{"formula": "AlCaGa2Mg", "sg": "I-4m2", "xc": "DFT (r2SCAN)", "room-temperature resistivity [μΩ cm]": 11.5}
{"formula": "AlGa2P3", "sg": "I-4m2", "case": "(001) plane strained biaxially by +0.75%", "xc": "WC", "total energy per atom referenced to zero strain [meV atom⁻¹]": 0.948, "average in-plane normal stress (+ tensile, − compressive) [GPa]": 0.980}
{"formula": "CaPbSO6", "sg": "P312", "xc": "WC", "calculated band-gap energy [eV]": 1.38}
{"formula": "zinc-blende OZn", "case": "-1.6% uniaxial deformation along [110]", "xc": "hybrid DFT (HSE06)", "remark": "without LO-TO splitting", "ω_max(Γ) [1/cm]": 398, "observed": "unstrained OZn (P63mc): highest zone-centre phonon 551.7 cm⁻¹ (single crystal, 10 K, inelastic neutron scattering)"}
{"formula": "PbSnTi6", "sg": "Amm2", "xc": "MACE-MPA-0 (machine-learned potential)", "ΔEf [eV atom⁻¹]": -0.19}
{"formula": "AuNiSn", "sg": "P4/nmm", "xc": "WC", "remark": "doubtful: it includes the strain energy of another functional's geometry", "ΔEf [eV atom⁻¹]": -0.17}
{"formula": "AcHgO6I", "sg": "P312", "case": "-1.5% biaxial strain in the (0001) plane", "xc": "DFT (r2SCAN)", "total energy per atom referenced to zero strain [meV atom⁻¹]": 4.734, "average in-plane normal stress (+ tensile, − compressive) [GPa]": -3.222}
{"formula": "As2Cr3O2Sr2", "sg": "I-4m2", "case": "pressure: 12 GPa", "xc": "MACE-MPA-0 (machine-learned potential)", "remark": "without LO-TO splitting", "ω_max(Γ) [1/cm]": 606}
{"formula": "LaNaO6Sn2", "sg": "R3", "xc": "DFT (r2SCAN)", "remark": "doubtful", "ΔEf [eV atom⁻¹]": -2.34}
{"formula": "cubic Cu3N", "case": "(110) plane strained biaxially by +2.4%", "xc": "hybrid DFT (HSE06)", "mean atomic volume [Å³ per atom]": 14.2, "observed": "unstrained Cu3N (Pm-3m): volume 13.87 Å³/atom (diffraction)"}
{"formula": "GaO", "sg": "Immm", "case": "(001) plane strained biaxially by +1.5%", "xc": "DFT-PBEsol", "total energy per atom referenced to zero strain [meV atom⁻¹]": 3.691, "average in-plane normal stress (+ tensile, − compressive) [GPa]": 3.469}
{"formula": "YZr3", "sg": "P63/mmc", "xc": "DFT (r2SCAN)", "mean atomic volume [Å³ per atom]": 25.4}
{"formula": "D022 Pd3V", "xc": "WC", "magnetic moment [μ_B/atom]": 0.13}
{"formula": "C38-type AlGeMn", "case": "+2% (110) biaxial strain, out-of-plane dimension fixed", "xc": "MACE-MPA-0 (machine-learned potential)", "frequency of the lowest Γ-point optical mode (negative values denote imaginary frequencies) [1/cm]": 114.4}
{"formula": "BCaIr3", "sg": "Pm-3m", "xc": "DFT-PBEsol", "frequency of the lowest Γ-point optical mode (negative values denote imaginary frequencies) [1/cm]": 67.50}
{"formula": "ordered Mg0.25Cd0.25Zn0.5O", "sg": "I-4m2", "xc": "DFT-PBEsol", "bulk modulus B0 [GPa]": 166}
{"formula": "ordered Mg0.2Cd0.6Hg0.2Se0.2Te0.8", "sg": "Cm", "xc": "r²SCAN+D3(BJ)", "remark": "doubtful: it includes the strain energy of another functional's geometry", "formation energy referenced to the Imm2 phases of Cd4HgSeTe4 and Mg4HgSeTe4 [meV atom⁻¹]": 6.081}
{"formula": "Mo3Rh5", "sg": "Amm2", "xc": "rev-vdW-DF2", "mean atomic volume [Å³ per atom]": 14.4}
{"formula": "Ga2InP3", "sg": "C2/m", "xc": "GFN1-xTB (tight binding)", "mean atomic volume [Å³ per atom]": 24.0}
{"formula": "CuAu-I-type MnPt", "case": "-0.8% uniaxial deformation along [001]", "xc": "DFT (r2SCAN)", "mean atomic volume [Å³ per atom]": 14.8, "observed": "unstrained MnPt (P4/mmm): volume 14.66 Å³/atom (diffraction)"}
{"formula": "LaHfNi2", "sg": "Amm2", "xc": "optB86b-vdW", "remark": "doubtful: it includes the strain energy of another functional's geometry", "ΔEf [eV atom⁻¹]": -0.31}
{"formula": "ErP2Ti2Zr", "sg": "I4mm", "xc": "DFT-PBEsol", "calculated density [g/cm^3]": 6.833, "⟨dNN⟩ [Å]": 2.653, "unit-cell parameter a [Å]": 3.730, "cell parameter along the c axis [Å]": 14.54, "mean Er-site bond distance (CN = 5) [Å]": 2.765}
{"formula": "Mg2O7Zn5", "sg": "R3m", "xc": "r²SCAN-L", "remark": "doubtful: it includes the strain energy of another functional's geometry", "ΔEf [eV atom⁻¹]": -1.92}
{"formula": "ordered BaS0.25Se0.75", "sg": "Cmmm", "case": "+2.4% (100) biaxial strain, out-of-plane dimension fixed", "xc": "B1WC", "calculated minimum vertical band gap [eV]": 2.953}